When SnO2 (Pbcn) is measured, the band gap is 3.74 eV (film, optical transmission). HSE12s predicts that scrutinyite-type tin dioxide has a calculated Eg (direct) of 3.504 eV and a median optical transition energy E_med of 11.35 eV.
DFT (PBEsol) predicts that Zr2SnC MAX phase in P63/mmc has a mean atomic volume of 18 A^3/atom.
r2SCAN meta-GGA predicts that Ag7Mg in Fmmm has a near-Fermi-level density of states (DOS, window half-width ≈ 0.2 eV) of 0.265 states/eV per atom, a shear modulus (VRH average) of 27.95 GPa, a Hill-averaged Young's modulus of 76.39 GPa, a Poisson's ratio νH in the Hill approximation of 0.367, a speed of sound (longitudinal, polycrystalline) of 3.775 km s⁻¹ and a polycrystalline transverse sound velocity of 1.732 km s⁻¹.
PBEsol+SOC gives Zr2CoPtCu2In2 in #115 a near-Fermi-level density of states (DOS, window half-width ≈ 0.2 eV) of 0.710 states/eV per atom, a maximum local spin moment of 0.672 μ_B and a highest atom-resolved orbital moment mL in absolute value of 0.046 μ_B.
TASK gives Mg4Sn3 in #71 (+3.6% [100]/[010] shear strain) a near-Fermi-level density of states (DOS, window half-width ≈ 0.2 eV) of 0.321 states/eV per atom.
r2SCAN meta-GGA gives Mg3TaSe4 in #65 a near-Fermi-level density of states (DOS, window half-width ≈ 0.2 eV) of 0.452 states/eV per atom.
DFT (PBEsol) gives Fe2AsI in #160 (using the Fe2AsBr cell parameters) a near-Fermi-level density of states (DOS, window half-width ≈ 0.2 eV) of 0.782 states/eV per atom, an average band velocity magnitude at EF of 2.167 10⁵ m/s, an electron spin polarization in an energy window around EF of -30.29 % and a maximum local spin moment of 2.217 μ_B.
Experimentally, Ba2UP2O10 (C2/m) has a volume of 15.35 Å³/atom (293 K, diffraction). HSE06 hybrid DFT gives Ba2UP2O10 in #12 a mean atomic volume of 16 A^3/atom.
r2SCAN meta-GGA predicts that SrAuAs in P63/mmc has a crystallographic density Dx of 8.019 g/cm^3, a mean distance to the closest neighbouring atom of 2.846 Å, a cell parameter a of 4.487 Å, a c-axis length of 8.538 Å and an avg. NN distance at the Au site (3 neighbors) of 2.591 Å.
DFT (PBEsol) predicts that Hf3Pd2Al3 in #189 (uniaxial strain ε = -1% along [1-100]) has a mean atomic volume of 18 A^3/atom.
DFT-LDA gives Rb2AuBr7 in #139 (remark: doubtful: it includes the strain energy of another functional's geometry) a formation energy from the elements of -1.1 eV/atom.
RPA@PBEsol gives CrRh in Pmma (remark: doubtful: it includes the strain energy of another functional's geometry) a formation energy from the elements of -0.1 eV/atom.
r2SCAN meta-GGA predicts that CoCu11 in #12 ((010)-plane biaxial strain: +3%) has a mean atomic volume of 12 A^3/atom.
PBE0 gives C3H5N9 in #2 a calculated Eg (direct) of 5.479 eV.
GW (G0W0 from r2SCAN) predicts that SrMg3PbN4 in P1 (Cm order with 46% unlike pairs) (remark: doubtful: a label or description may not fit the structure that was computed) has a calculated Eg of 1.3 eV.
DFT (PBEsol) predicts that BaPd2S4 in P21/m (+0.8% biaxial strain in the (001) plane) has a directionally averaged hole effective mass (harmonic mean) of 1.150 m_0, a ΔE vs. the undeformed cell of 0.554 meV atom⁻¹ and a mean in-plane stress (negative in compression) of 0.561 GPa.